Calculated properties

hexagonal CoNi (space group P-6m2)
functional: GGA-PBEsol
DOS within ~0.2 eV of EF: 0.998 states/eV per atom
mean Fermi velocity ⟨vF⟩: 3.283 10⁵ m/s
near-EF spin polarization: -69.65 %
largest single-site spin moment (m_max): 1.742 μ_B
experiment: CoNi (alloy, Fm-3m): ordered moment 1.8 μB (for Co, neutron diffuse scattering)

ZnWN2 (space group P63/mmc)
functional: GW (G0W0@r2SCAN)
theoretical electronic band gap: 0.74 eV